| Crystal | Space group | Case | Theory | Result | expt. |
|---|---|---|---|---|---|
| Nb₅Te₄ | #87 | - | DFT-r2SCAN | net spin moment 0.00 Bohr magnetons per atom | - |
| Sc₂Pt(210) slab | #62 | - | DFT-r2SCAN | E_vac − EF 3.73 eV | - |
| Ag₂HgSnSeS₃ | #8 | - | r²SCAN+rVV10 | elastic shear modulus 12 GPa; Young modulus 34 GPa | - |
| RbYBr4 | C2/c | - | r²SCAN+rVV10 | volumetric mass density 3.08 g/cm3; signed distance to the hull of all other phases (positive above) 60 meV/atom; E_coh per atom 3.91 eV/atom | - |
| KBiP₂S₆ | #4 | - | DFT-r2SCAN | V/N 25.1 Å³/atom | volume = 24.25 Å³/atom (293 K, diffraction) |
| Fe2Pt3Al | P4/mmm | (103) surface, slab: large | DFT-r2SCAN | E_ads(O) from r2SCAN -0.343 eV | - |
| TlHP₂O₇ | #14 | - | derived from HSE06, and from the study of self-trapping (r²SCAN+rVV10, with the carrier's self-interaction removed), with any spin-orbit correction | calculated Eg (incl. any SOC shift) − STH level depth 1.35 eV | - |
| Y₂MgBe₂Si₂O₁₀ | #14 | - | DFT-r2SCAN | bulk modulus B0 161 GPa | - |
| MnTi₁₅S₃₂ | #8 | - | DFT-r2SCAN | E_f -1.43 eV/atom | - |
| indium monotelluride-I | - | - | r²SCAN+rVV10 | elongation of the equilibrium morphology 1.73; flatness of the crystal's equilibrium form 1; surface area fraction of the dominant form on the equilibrium crystal shape 31 %; area-weighted mean surface energy from the Wulff construction 0.35 J m⁻²; 5 nm particle formation energy -0.280 eV/atom; Wulff shape sphericity Ψ 0.93 | - |
| CuAl₃₅As₃₆ | #164 | - | DFT-r2SCAN | E_f -0.29 eV/atom | - |
| Ni2MnGa | Fm-3m | - | r²SCAN+rVV10 | E_f -0.39 eV/atom | formation enthalpy = -119 kJ/mol (give or take 0.04, by high-temperature direct reaction calorimetry) |
| CaNiBN | P4/nmm | neutral N vacancy, N-rich | DFT-r2SCAN | defect formation enthalpy ΔHf 3.09 eV | - |
| Ta₃As(110) slab | #133 | - | DFT-r2SCAN | E_vac − EF 3.48 eV | - |
| Tc₃FeAl₄ | #51 | - | DFT-r2SCAN | elastic shear modulus 83 GPa; Young modulus 215 GPa | - |
| LiRh2Sb | Fm-3m | (110) surface | DFT-r2SCAN | E_vac − EF 4.31 eV | - |